orthorhombic NiGa (Cmcm) by r²SCAN → magnetic moment 0.00 μ_B/atom
Mo5Si3C Nowotny phase by r²SCAN → magnetic moment 0.00 μ_B/atom
trigonal LiSr4BiTe3 (P-3m1) by r2SCAN+rVV10 → magnetic moment 0.00 μ_B/atom
MnAuCd (I4mm) by r²SCAN → magnetic moment 1.49 μ_B/atom
trigonal ZrAlCN (P3m1) by r²SCAN → magnetic moment 0.00 μ_B/atom
orthorhombic Ba2SnTe4 (Ama2) by r2SCAN+rVV10 → magnetic moment 0.00 μ_B/atom
cubic Hf6PtCd (F4_132) by r²SCAN → magnetic moment 0.00 μ_B/atom
rhombohedral Cs2Sn2WN4 (R-3) by r2SCAN+rVV10 → magnetic moment 0.00 μ_B/atom
tetragonal Mn2CoGe (P4/nmm) by r²SCAN (remark: the magnetic order is undecided) → magnetic moment 0.47 μ_B/atom [expt.: Mn2CoGe (F-43m): saturation moment per atom = 0.7475 μB (polycrystal, 5 K, SQUID)]
rhombohedral BiTi6S13F (R3) by HSE06+D3 → magnetic moment 0.00 μ_B/atom
monoclinic Li2MgSiTe2Se2 (Pc) by r²SCAN → magnetic moment 0.00 μ_B/atom
triclinic CsSn15Te15F (P1) by r2SCAN+rVV10 → magnetic moment 0.00 μ_B/atom
tetragonal BaSr2SiO5 (I4/mcm) by HSE06 → magnetic moment 0.00 μ_B/atom
tetragonal Dy2Mo3O12 (P-42_1m) by r²SCAN (remark: 4f moments left out) → magnetic moment 0.00 μ_B/atom
CaCdO2 (R-3m) by HSE06 → magnetic moment 0.00 μ_B/atom
orthorhombic PtAuGaSi (Pmn2_1) by r²SCAN → magnetic moment 0.00 μ_B/atom
cubic PtGeS (P2_13) by r2SCAN+rVV10 → magnetic moment 0.00 μ_B/atom
trigonal HgTiTeO6 (P312) by r2SCAN+rVV10 → magnetic moment 0.00 μ_B/atom
hexagonal K2S2 (P-62m) by r2SCAN+rVV10 → magnetic moment 0.00 μ_B/atom
monoclinic PdV2F12 (P2_1) by r2SCAN+U+rVV10 → magnetic moment 0.00 μ_B/atom
orthorhombic MnFe2Ge2 (Pmma) by r²SCAN → magnetic moment 0.00 μ_B/atom
Sc5GeTa18S36 (P312) by r2SCAN+rVV10 → magnetic moment 0.00 μ_B/atom
MgIn2GeN4 (I-42m) by r²SCAN → magnetic moment 0.00 μ_B/atom
monoclinic BeZnGa2As2Te2 (P2) by r²SCAN → magnetic moment 0.00 μ_B/atom